crystal & symmetry & system & theory & remark & result & measured \\
\hline
cobalt nickel magnesium carbide (CoNi2MgC) & P4/mmm & - & WC & doubtful: it includes the strain energy of another functional's geometry & mixing energy relative to Co3MgC and Ni3MgC in the Pm-3m structure -8.023 meV/atom & - \\
monoclinic BaCO3 & - & - & r²SCAN & - & volume per atom 15.7 Å³ per atom & BaCO3 (Pnma): volume = 15.19 Å³/atom (diffraction) \\
barium magnesium germanide (BaMg4Ge3) & P4/mmm & - & MS1 & - & calculated band gap 0.00 eV & - \\
potassium strontium cadmium sulfide (K2SrCd2S4) & C2/m & - & PBEsol & - & a-axis length 15.88 Å; unit-cell parameter b 4.171 Å; cell length c 7.729 Å; mass density 3.585 g/cm³; average distance from each atom to its closest neighbor 2.724 Å; lattice angle β of the conventional cell 110.1 deg & - \\
intermetallic CaScCu2Pb2 & P-3m1 & - & HSE06 & - & elastic stiffness constant C33 65.19 GPa; elastic stiffness constant C44 27.04 GPa; VRH Poisson's ratio 0.254; longitudinal sound velocity v_l (polycrystalline) 3.586 km s⁻¹; polycrystalline transverse sound velocity 2.059 km s⁻¹; Debye temperature Θ_D from the average sound velocity 241.6 K & - \\
hafnium telluride (Hf3Te2) & I4/mmm & - & rVV10 & - & near-Fermi-level density of states (DOS, window half-width ≈ 0.2 eV) 0.560 states/eV per atom & - \\
gold aluminum sulfide (AuAlS2) & C2 & - & PBEsol & - & G_VRH 17.22 GPa; E_VRH 44.03 GPa; VRH Poisson's ratio 0.279; longitudinal sound velocity v_l (polycrystalline) 3.178 km s⁻¹; polycrystalline transverse sound velocity 1.761 km s⁻¹ & - \\
BaAuPb3 & I4mm & - & HSE06 & - & near-Fermi-level density of states (DOS, window half-width ≈ 0.2 eV) 0.336 states/eV per atom & - \\
lithium scandium lead oxide (LiScPb2O6) & R3 & under uniaxial strain of +0.8% in the [11-20] direction & r²SCAN & - & ε(0) 18.0 & - \\
titanium germanide (Ti2Ge) & P-62m & - & MACE-MPA-0 (machine-learned potential) & - & volume per atom 16.1 Å³ per atom & - \\
intermetallic Y2Ir2In & Immm & biaxially strained by -1.5% in the (100) plane & r²SCAN & - & near-Fermi-level density of states (DOS, window half-width ≈ 0.2 eV) 0.642 states/eV per atom; strain energy E_s 4.958 meV/atom; mean biaxial stress (tension positive) -2.587 GPa & - \\
ordered In0.4Ga0.4Al0.2As & I-4m2 & - & HSE06 & - & ΔE_f -0.44 eV per atom & - \\
ordered In0.8Al0.2P0.2As0.8 & R3m & -3% strain along the [11-20] axis, no transverse cell relaxation & PET-OMat-S (machine-learned potential) & - & strain energy E_s 7.709 meV/atom; stress along the uniaxial loading direction (positive for tension) -3.043 GPa & - \\
intermetallic WMn2Pt & P4/mmm & under uniaxial strain of +0.8% in the [110] direction & PBEsol & - & near-Fermi-level density of states (DOS, window half-width ≈ 0.2 eV) 0.791 states/eV per atom; average Fermi velocity 3.740 10⁵ m/s; spin polarization near the Fermi level -35.30 %; maximum local spin moment 1.165 μB; strain energy E_s 1.022 meV/atom; stress along the uniaxial loading direction (positive for tension) 3.121 GPa & - \\
intermetallic Sr2ZnAl3 & Cm & - & LDA & doubtful: it includes the strain energy of another functional's geometry & ΔE_f -0.28 eV per atom & - \\
ζ-C3V4 & - & - & r2SCAN+rVV10 & doubtful: it includes the strain energy of another functional's geometry & ΔE_f -0.64 eV per atom & - \\
AgAuCu2In4Ni2 & Cm & - & HISS+SOC & - & calculated band gap 0.00 eV & - \\
barium molybdenum oxide (BaMo2O4) & Imma & - & HSE06 & - & volume per atom 14.6 Å³ per atom & - \\
lithium oxide (Li2O) & P4_2/mnm & under uniaxial strain of +0.75% in the [100] direction & vdW-DF-C09 & - & calculated direct gap E_g,dir 3.335 eV & - \\
PtAlO4 & Cmmm & - & HSEsol & - & calculated band gap 0.00 eV & - \\
intermetallic WRh2Al & P4/mmm & - & r²SCAN & - & near-Fermi-level density of states (DOS, window half-width ≈ 0.2 eV) 0.274 states/eV per atom; average Fermi velocity 6.694 10⁵ m/s; G_VRH 150.0 GPa; E_VRH 378.2 GPa; elastic stiffness constant C11 510.8 GPa; elastic stiffness constant C12 108.6 GPa & - \\
C4HfSiZr2 & P3m1 & biaxially strained by -1.5% in the (11-20) plane & r²SCAN & - & out-of-plane strain normal to (11-20) 1.586 % & - \\
intermetallic Mo3Ni & Pm-3n & - & PBEsol & - & near-Fermi-level density of states (DOS, window half-width ≈ 0.2 eV) 1.047 states/eV per atom; G_VRH 115.9 GPa; E_VRH 304.3 GPa; elastic stiffness constant C11 511.6 GPa; elastic stiffness constant C12 150.1 GPa; elastic stiffness constant C44 85.41 GPa & - \\
SbClBr2 & P1 & - & rVV10 & doubtful: it relaxed to a cell whose proportions differ from the given one's by over 8% & ΔE_f -0.94 eV per atom & - \\
STe & P1 & biaxially strained by -1% in the (001) plane & LDA & - & calculated direct gap E_g,dir 0.588 eV & - \\
ordered NaBa0.5Sr0.5Sb & P-4m2 & - & r²SCAN & - & volume per atom 39.2 Å³ per atom & - \\
intermetallic Mg4PtAu3Ga2 & C2 & - & PBEsol & - & bulk elastic modulus 92 GPa & - \\
Rb2NaGaI4 & P2/m & - & r²SCAN & - & mean distance d_avg of the 6 nearest atoms from the Rb site 3.646 Å & - \\
ordered Cs0.5Na2.5H2F & Cmmm & - & r²SCAN & - & average distance between Na and its 6 nearest neighbours 2.577 Å & - \\
lead cadmium tin sulfide (Pb2CdSnS4) & R-3m & - & PBEsol & - & G_VRH 27.38 GPa; E_VRH 72.13 GPa; elastic stiffness constant C11 98.66 GPa; elastic stiffness constant C12 48.31 GPa; elastic stiffness constant C13 51.31 GPa & - \\
intermetallic TiPd2In & P4/mmm & - & optB86b-vdW & - & volume per atom 16.7 Å³ per atom & - \\
intermetallic NbCuNi6 & Cmmm & biaxially strained by -1% in the (001) plane & r2SCAN+SOC & - & volume per atom 11.3 Å³ per atom & - \\